First-principles data

pyrochlore Lu2Zr2O7 [Fd-3m] was studied in MACE-MPA-0 (machine-learned potential), where its longitudinal acoustic velocity (polycrystalline average) equals 6.138 km s⁻¹, its transverse acoustic velocity v_T in polycrystalline form equals 3.409 km s⁻¹ and its Debye temperature Θ_D from the average sound velocity equals 481.0 K.

Within PET-MAD-S 1.6 (machine-learned potential), cubic CuS (cupric sulfide) [F-43m, cubic] is found to have a longitudinal acoustic velocity (polycrystalline average) of 5.194 km s⁻¹, a transverse acoustic velocity v_T in polycrystalline form of 2.233 km s⁻¹ and a Debye temperature Θ_D from the average sound velocity of 290.8 K.

Be5Au [F-43m] was studied in BLYP (remark: doubtful), where its longitudinal acoustic velocity (polycrystalline average) equals 7.134 km s⁻¹, its transverse acoustic velocity v_T in polycrystalline form equals 4.229 km s⁻¹ and its Debye temperature Θ_D from the average sound velocity equals 660.0 K.

Within DFT-LDA, ε-cobalt monosilicide is found to have a longitudinal acoustic velocity (polycrystalline average) of 7.884 km s⁻¹, a transverse acoustic velocity v_T in polycrystalline form of 4.404 km s⁻¹ and a Debye temperature Θ_D from the average sound velocity of 669.6 K. In experiments on CoSi (P213), the Debye temperature is 625 K (single crystal, from elastic constants, from measured low-temperature elastic constants).

Within DFT-LDA, L12 YIn3 is found to have a longitudinal acoustic velocity (polycrystalline average) of 3.797 km s⁻¹, a transverse acoustic velocity v_T in polycrystalline form of 2.046 km s⁻¹ and a Debye temperature Θ_D from the average sound velocity of 238.9 K.

rock-salt SnSe [Fm-3m] was studied in PET-MAD-S 1.6 (machine-learned potential), where its longitudinal acoustic velocity (polycrystalline average) equals 3.769 km s⁻¹, its transverse acoustic velocity v_T in polycrystalline form equals 2.083 km s⁻¹ and its Debye temperature Θ_D from the average sound velocity equals 229.2 K. In the lab, SnSe (Pnma) shows a transverse speed of sound of 1250 m/s (ultrasonic pulse echo) and a Debye temperature of 142 K (single crystal, 300 K, from elastic constants, from sound velocities along b, ultrasonic pulse-echo). In the lab, SnSe (α, Pnma) shows a longitudinal speed of sound of 2.717 km/s.

cubic Au-Ni compound Au3Ni [Pm-3m, cubic] (on the lattice of Pt3Ni) was studied in EAM (force field), where its longitudinal acoustic velocity (polycrystalline average) equals 4.207 km s⁻¹, its transverse acoustic velocity v_T in polycrystalline form equals 1.713 km s⁻¹ and its Debye temperature Θ_D from the average sound velocity equals 240.3 K.

Within PET-OMAD-S (machine-learned potential), beta-germanium monotelluride is found to have a longitudinal acoustic velocity (polycrystalline average) of 3.829 km s⁻¹, a transverse acoustic velocity v_T in polycrystalline form of 2.206 km s⁻¹ and a Debye temperature Θ_D from the average sound velocity of 247.2 K. In the lab, GeTe (R3m) shows a longitudinal speed of sound of 2.98 km/s (polycrystal, 300 K, resonant ultrasound). In the lab, GeTe (rhombohedral, R3m) shows a transverse speed of sound of 1.959 km/s (ceramic, 300 K, ultrasonic flaw detector) and a Debye temperature of 215.3 K (ceramic, 300 K, from elastic constants, derived from ultrasonic sound velocities).